We ran r²SCAN on B1 yttrium monosulfide and found that its unit-cell parameter a is 5.526 Å. In experiments on YS (Fm-3m), a = 5.5 Å (NaCl structure).

We ran r²SCAN on CaB₆ (calcium hexaboride) (No. 221) and found that its aggregate shear modulus is 92.4 GPa, its Poisson's ratio (polycrystalline average) is 0.251, its elastic modulus C11 is 453 GPa, its elastic modulus C12 is 5.7 GPa, its elastic modulus C13 is 5.7 GPa and its elastic modulus C33 is 453 GPa.

We ran BEEF-vdW on V₂C (divanadium carbide) (No. 60) and found that its longitudinal elastic wave velocity is 8.33 km s⁻¹, its transverse sound velocity is 4.53 km s⁻¹ and its Debye characteristic temperature is 677 K. Experimentally, VC0.5 (alloy, orthorhombic, Pbcn) has a Debye temperature of 490 K (calorimetric).

When PdSn2 (I41/acd) is calculated with RPBE, the unit-cell parameter a is 6.652 Å and the c is 25.072 Å. As measured, it has a = 6.49, c = 24.39 Å (low-temperature, tI48).

When Tl-2212 (Tl-2212) is calculated with r²SCAN, the cohesive energy per atom is 4.41 eV atom⁻¹.

When Pb2VO2(SeO3)2Cl (P21) is calculated with revPBE (remark: it relaxed far from the starting structure), the formation energy is -1.22 eV atom⁻¹.

When inverse spinel magnesium ferrite (No. 74) is calculated with PBE0, the unit-cell parameter a is 5.913 Å, the lattice parameter b is 5.916 Å and the c is 8.347 Å.

We ran optB88-vdW on fcc strontium and found that its longitudinal elastic wave velocity is 2.85 km s⁻¹, its transverse sound velocity is 1.62 km s⁻¹ and its Debye characteristic temperature is 133 K. Experiment gives it a longitudinal speed of sound of 2760 m/s (fcc, 298 K), a transverse speed of sound of 1520 m/s, or 1.52 km/s and a Debye temperature of 147 K (low temperature).

When B20 iron germanide is calculated with OFR2, the spin moment per Fe atom is 1.17 μ_B. In the lab, it shows an ordered moment of 1 μB (for Fe).

When buetschliite (K₂Ca(CO₃)₂) is calculated with optB88-vdW, the K0 is 54 GPa. Experiment gives it a bulk modulus of 48.8 GPa (single crystal, 298 K, single-crystal synchrotron XRD in helium to 6 GPa).

When PrLuSe₃ (No. 63) is calculated with SCAN, the unit-cell parameter a is 4.028 Å, the lattice parameter b is 13.067 Å and the c is 9.938 Å. As measured, PrLuSe3 (Cmcm) has a = 4.005, b = 12.996, c = 9.865 Å (193 K, diffraction, on the paper's own axes).

When antifluorite magnesium stannide is calculated with revPBE, the aggregate shear modulus is 27.4 GPa, the tensile modulus (isotropic) is 66.5 GPa, the Poisson's ratio (polycrystalline average) is 0.214, the elastic modulus C11 is 69.7 GPa, the elastic modulus C12 is 23.3 GPa and the elastic modulus C13 is 23.3 GPa. Measurements on it find a shear modulus of 34.2 GPa (single crystal, isotropic average of measured single-crystal elastic constants), a C11 of 82.4 GPa (300 K) and a C12 of 20.8 GPa (300 K).